First-principles data

Crystal & Symmetry & System & Functional & Result & expt. \\
\hline
Zr2FeAl3 & R-3m & - & r2SCAN meta-GGA & average volume per atom 17 Å3/atom & - \\
triclinic BaIrO$_{4}$ & P-1 & - & r2SCAN meta-GGA & average volume per atom 16 Å3/atom & - \\
orthorhombic LiGdH$_{2}$O & Pnma & - & HSE06 hybrid DFT & theoretical smallest direct gap 4.54 eV & - \\
ZnBeTe2 & R3m & interstitial H & r2SCAN+rVV10, against HSE06's band edges & donor ionisation energy (E$_{C}$ − E$_{D}$) 2.07 eV; acceptor CTL w.r.t. VBM 0.52 eV; distance of the deepest charge transition level from the closer band edge 0.52 eV; ΔE$_{form}$(H_i, q = +1) at the VBM 1.54 eV & - \\
Cu(HSO4)2 & P21/c & - & DFT (PBEsol) & rigidity modulus 15 GPa; Young modulus 39 GPa & - \\
trigonal Tl$_{2}$CaTe$_{2}$ & P-3m1 & start: r²SCAN & GW (G0W0 from r2SCAN) & theoretical band gap 1.1 eV & - \\
AlBa$_2$SbS$_5$ & Pnma & - & HSEsol & theoretical band gap 3.2 eV & band gap 2.57 eV (powder, 295 K, diffuse reflectance) \\
half-Heusler NbCoSb (110) & - & - & r2SCAN meta-GGA & electron work function 4.3 eV & - \\
tetragonal HfCoAuZn & I-4m2 & - & r2SCAN meta-GGA & magnetic moment per atom 0.0 μB/atom & - \\
cubic CsScRu(CN)$_{6}$ & F-43m & - & the study of doping limits (r2SCAN, against HSE06's band edges) & depth of the n-type pinning level below the bottom of the conduction band 1.20 eV & - \\
cubic Ca$_{3}$Y$_{4}$F$_{18}$ & I-43m & - & r2SCAN meta-GGA & average volume per atom 12 Å3/atom & - \\
tetragonal Ta$_{2}$NbBi & P4/nmm & - & r2SCAN meta-GGA & formation energy per atom 0.0 eV atom⁻¹ & - \\